{"compound": "TaC", "space_group": "I4/mmm", "system": "biaxially strained by -1.6% in the (001) plane", "method": "SCAN", "density of electronic states g(E) within roughly 0.4 eV on either side of the Fermi level [states/eV per atom]": 0.287}
{"compound": "NbPt2Si3", "space_group": "Pmc21", "system": "substitutional Hf impurity at the Nb site, 1 out of 4", "method": "DFT (PBEsol)", "density of electronic states g(E) within roughly 0.4 eV on either side of the Fermi level [states/eV per atom]": 0.332}
{"compound": "C15 KBi2", "method": "r2SCAN meta-GGA", "remark": "doubtful: the k-mesh, or the interpolation on it, may be too coarse", "density of electronic states g(E) within roughly 0.4 eV on either side of the Fermi level [states/eV per atom]": 0.280}
{"compound": "PtCuAl3", "space_group": "P-3m1", "system": "neutral missing Cu atom, calculated in a cell of 30 atoms", "method": "LAK", "density of electronic states g(E) within roughly 0.4 eV on either side of the Fermi level [states/eV per atom]": 0.177}
{"compound": "Ba2FeNbO6", "space_group": "P4/mmm", "system": "N substituting for O (next to 2 Nb), 8.33% N", "method": "DFT (PBE)", "density of electronic states g(E) within roughly 0.4 eV on either side of the Fermi level [states/eV per atom]": 0.187, "spin polarization ratio near the Fermi energy [%]": -6.28, "total magnetic moment per cell [Bohr magnetons]": 8.49, "largest on-site spin moment [Bohr magnetons]": 3.546}
{"compound": "GeSi3C3Sn", "space_group": "Pmm2", "system": "neutral missing C atom (3-fold site), calculated in a cell of 32 atoms", "method": "DFT (PBE)", "density of electronic states g(E) within roughly 0.4 eV on either side of the Fermi level [states/eV per atom]": 0.174}
{"compound": "NbSi3C4", "space_group": "P3m1", "system": "neutral missing C atom (site 2 of 4), calculated in a cell of 32 atoms", "method": "GFN1-xTB (tight binding)", "density of electronic states g(E) within roughly 0.4 eV on either side of the Fermi level [states/eV per atom]": 0.543}
{"compound": "Ti4BNS2", "space_group": "P-3m1", "system": "substitutional As impurity at the N site, 1 out of 4", "method": "DFT (PBEsol)", "density of electronic states g(E) within roughly 0.4 eV on either side of the Fermi level [states/eV per atom]": 0.360}
{"compound": "ZrSeTe", "system": "substitutional Bi impurity at the Te site in a sheet, doped with 14.3% bismuth, biaxially strained in-plane by -2%", "method": "DFT (PBE)", "density of electronic states g(E) within roughly 0.4 eV on either side of the Fermi level [states/eV per atom]": 0.384}
{"compound": "NiNbO4", "space_group": "P2/c", "method": "optB88-vdW", "density of electronic states g(E) within roughly 0.4 eV on either side of the Fermi level [states/eV per atom]": 0.263, "spin polarization ratio near the Fermi energy [%]": 59.61, "largest on-site spin moment [Bohr magnetons]": 0.756}
{"compound": "Mg6HgSn", "space_group": "P4/mmm", "system": "neutral Hg vacancy, 32-atom cell", "method": "DFT (PBE)", "density of electronic states g(E) within roughly 0.4 eV on either side of the Fermi level [states/eV per atom]": 0.392}
{"compound": "Fe2P-type MnFeP", "method": "revTPSS", "density of electronic states g(E) within roughly 0.4 eV on either side of the Fermi level [states/eV per atom]": 0.526, "spin polarization ratio near the Fermi energy [%]": -51.26, "largest on-site spin moment [Bohr magnetons]": 2.939, "expt.": "MnFeP (Pnma): ordered moment = 2.6 μB (for Mn)"}
{"compound": "Ni2MnSi", "space_group": "Fm-3m", "system": "neutral Si-on-Ni antisite defect, calculated in a cell of 32 atoms", "method": "DFT (PBEsol)", "density of electronic states g(E) within roughly 0.4 eV on either side of the Fermi level [states/eV per atom]": 0.652, "spin polarization ratio near the Fermi energy [%]": -24.14, "total magnetic moment per cell [Bohr magnetons]": 27.74, "largest on-site spin moment [Bohr magnetons]": 3.154}
{"compound": "LaIn3", "space_group": "Pm-3m", "method": "DFT (PBE)", "density of electronic states g(E) within roughly 0.4 eV on either side of the Fermi level [states/eV per atom]": 0.458}
{"compound": "In3GaTe3Se", "space_group": "Immm", "method": "LAK", "density of electronic states g(E) within roughly 0.4 eV on either side of the Fermi level [states/eV per atom]": 0.369}
{"compound": "L12 Ni3Fe", "space_group": "Pm-3m", "system": "substitutional Zn impurity at the Fe site, Zn doping level: 12.5%", "method": "DFT (PBE)", "density of electronic states g(E) within roughly 0.4 eV on either side of the Fermi level [states/eV per atom]": 0.825, "spin polarization ratio near the Fermi energy [%]": -54.52, "total magnetic moment per cell [Bohr magnetons]": 34.72, "largest on-site spin moment [Bohr magnetons]": 2.971}